Computed values

WMoCo6 (P-6m2) by RPBE => density of states N(E) averaged over approximately E$_{F}$ ± 0.2 eV 0.771 states/eV per atom, spin polarization around the Fermi energy -8.83 %, largest atomic spin magnetic moment 0.356 μB
Ni$_{3}$PtGeSi$_{3}$ (Pm), +2% isotropic strain within the (001) plane by DFT (PBEsol) => density of states N(E) averaged over approximately E$_{F}$ ± 0.2 eV 0.276 states/eV per atom, E(ε) − E(0) 8.858 meV per atom, mean in-plane stress (negative in compression) 5.365 GPa
ZnPbSi (P63/mmc) by DFT (PBEsol) (remark: doubtful) => density of states N(E) averaged over approximately E$_{F}$ ± 0.2 eV 0.463 states/eV per atom
ordered Hf$_{0.25}$Ti$_{0.75}$ (P4/mmm), +2.25% shear deformation between [110] and [001] by DFT (PBEsol) => density of states N(E) averaged over approximately E$_{F}$ ± 0.2 eV 1.796 states/eV per atom
Bi$_{2}$Mn$_{3}$Cr$_{3}$ (P$\bar{6}$m2) by DFT (PBE) => density of states N(E) averaged over approximately E$_{F}$ ± 0.2 eV 0.888 states/eV per atom, spin polarization around the Fermi energy 19.68 %, largest atomic spin magnetic moment 2.247 μB
Ga$_{3}$InP$_{3}$Sb (Pmm2) by DFT (PBEsol) => density of states N(E) averaged over approximately E$_{F}$ ± 0.2 eV 0.024 states/eV per atom
ordered W$_{0.5}$Mo$_{0.5}$N (Pmma) by DFT (r2SCAN) => density of states N(E) averaged over approximately E$_{F}$ ± 0.2 eV 0.415 states/eV per atom
Au (Fm-3m) by rSCAN => density of states N(E) averaged over approximately E$_{F}$ ± 0.2 eV 0.262 states/eV per atom, mean magnitude of the group velocity on the Fermi surface 14.47 10⁵ m/s
MoTiH (Amm2) by DFT (LDA) => density of states N(E) averaged over approximately E$_{F}$ ± 0.2 eV 0.666 states/eV per atom, mean magnitude of the group velocity on the Fermi surface 4.091 10⁵ m/s
Al$_{3}$Ti (Pm$\bar{3}$m), constrained to the HfAl$_{3}$ lattice by DFT (r2SCAN) => density of states N(E) averaged over approximately E$_{F}$ ± 0.2 eV 0.584 states/eV per atom, modulus of rigidity (Hill average) 60.22 GPa, Young's modulus E in the Hill approximation 145.8 GPa, stiffness matrix element C11 158.6 GPa, stiffness matrix element C12 46.83 GPa, stiffness matrix element C44 63.29 GPa; vs expt.: unstrained Al3Ti (tI8, I4/mmm): shear modulus = 93 GPa (polycrystal, average of single-crystal constants); unstrained Al3Ti (I4/mmm): Young's modulus = 215 GPa
CrWB$_{8}$ (C2/m), -4.5% isotropic strain within the (100) plane by RPBE => density of states N(E) averaged over approximately E$_{F}$ ± 0.2 eV 0.101 states/eV per atom
W by rSCAN (remark: doubtful) => density of states N(E) averaged over approximately E$_{F}$ ± 0.2 eV 0.403 states/eV per atom
LuYTi2O6 (P4/mmm) by PW91 => density of states N(E) averaged over approximately E$_{F}$ ± 0.2 eV 0.392 states/eV per atom
ScMgGe (P63/mmc) by DFT (PBE) => density of states N(E) averaged over approximately E$_{F}$ ± 0.2 eV 0.412 states/eV per atom
rock salt VN by DFT (PBE) => density of states N(E) averaged over approximately E$_{F}$ ± 0.2 eV 0.861 states/eV per atom, mean magnitude of the group velocity on the Fermi surface 4.359 10⁵ m/s, modulus of rigidity (Hill average) 163.5 GPa, Young's modulus E in the Hill approximation 418.4 GPa, stiffness matrix element C11 619.5 GPa, stiffness matrix element C12 164.7 GPa; vs expt.: shear modulus = 142 GPa (NaCl type), Young's modulus = 380 GPa (cubic, 298 K); VN (Fm-3m): C11 = 533 GPa (film, line-focus acoustic microscopy), C12 = 135 GPa (film, line-focus acoustic microscopy)
NiIrGeSi (P4mm) by DFT (PBE) => density of states N(E) averaged over approximately E$_{F}$ ± 0.2 eV 0.399 states/eV per atom, mean magnitude of the group velocity on the Fermi surface 4.718 10⁵ m/s